Calculated properties

compound; symmetry; method; atomic volume [Å³ per atom]; observed
YCoC; No. 131; DFT-r2SCAN; 15.3; -
KBaPtAs; No. 62; r2SCAN+rVV10; 26.7; -
YCd2; No. 191; DFT-r2SCAN; 24.3; YCd2 (P-3m1): volume = 24.09 Å³/atom (diffraction)
Ba2FeNbO6; Fm-3m; r2SCAN+U; 13.4; -